First-principles data

compound  symmetry  case  experiment  functional  remark  calculated band gap [eV]
VZn3Cu2  P4/mmm, #123  -  -  HISS+SOC  -  0.0
Hf2SnS3Se3  P3m1, #156  under biaxial strain of +3% in the (0001) plane, other dimensions fixed  -  HSE06+D3(BJ)  -  1.2
CdHgZn3S5  R3m, #160  -  -  HSE06  -  1.9
Ca6ZrSe8  Fm-3m  -  -  PBEsol0  -  3.1
BiTeF  P3m1, #156  +1.6% axial strain along [11-20] at fixed cross-section  -  HLE16  doubtful: a control may not isolate what it is meant to, or may not be quite as described  1.6
MgNb2Ni3  P4/mmm, #123  -1.6% (001) biaxial strain  -  HSE06  -  0.0
BN (boron nitride)  F-43m, #216  -  band gap 6.4 eV (zincblende, 300 K, indirect)  HSE06  -  5.8
In2Al4AsSb5  P3m1, #156  at the lattice parameters of Ga2Al4AsSb5  -  Hartree-Fock  -  5.6
Pd2Cl5F3  Cm, #8  -3.6% (001) biaxial strain  -  PBE0  -  2.0
SrLaAu2P2  P-3m1, #164  at the lattice parameters of SrLaPt2P2  -  WC  -  0.0
NbPtAl2  Cmmm  -  -  HISS  -  0.0
La4SnSe3  I4/mmm, #139  -  -  optB88-vdW  -  0.0
BaSrCa2O2Te2  P3m1, #156  under biaxial strain of +3.6% in the (0001) plane, other dimensions fixed  -  mTASK  -  4.8
K2LuInO4  P2/m  -  -  HSE06  -  4.1
BaB2SiS6  P1, #1  -  -  evGW0@r2SCAN  -  4.3
Mo3Co3Al2  R32, #155  -  -  PBEsol  -  0.0
orthorhombic tin selenide  Pnma, #62  uniaxial strain ∥ [100]: +1.6%  unstrained SnSe (orthorhombic, Pnma): band gap 0.9 eV  HSE06  -  1.0
HgZn4S4Te  R3m  -  -  r2SCAN  -  0.3
Ti4Mo4C3N  I4mm, #107  -  -  vdW-DF-cx  -  0.0
MgFe2SiP  I4mm  on the lattice of CdFe2SiP  -  vdW-DF-cx  -  0.0
ceria (CeO2)  -  +2% (001) biaxial strain  unstrained CeO2 (cubic, Fm-3m): band gap 3.2 eV  r2SCAN  -  2.0
Zn4S2SeTe  I-42m  -  -  TASK  -  2.8
Mo4Se5STe2  P1  -  -  r2SCAN+D3(BJ)+SOC  -  0.8
InGa3Al2N6  Pmm2, #25  -  -  TASK  -  2.5
MgAl2Se4  R-3m, #166  -  -  HSE06+D3  -  2.2
PtRhIn2  P4/mmm  -  -  PBEsol+DMFT  -  0.0
ZrTiSe2Te2  P2/m, #10  -  -  HSE12  -  0.0
CaAg3Ga2  Cmmm  +1% biaxial strain in the (001) plane  -  HSE06  -  0.0
Ca2MgO3  Immm, #71  -  -  r2SCAN+D4  -  4.8
KRhS2  R-3m, #166  at the lattice parameters of AgRhS2  -  HSE06  -  0.8
GaAl2N3  Imm2, #44  at the lattice parameters of ScAl2N3  GaAl2N3 (alloy, P63mc): band gap 4.87 eV (film, optical transmittance and reflectance)  HSE06  -  3.9
CaNbNO2  P4mm  -  CaNbNO2 (alloy, Pnma): band gap 2.1 eV (optical absorption edge)  LDA  -  1.7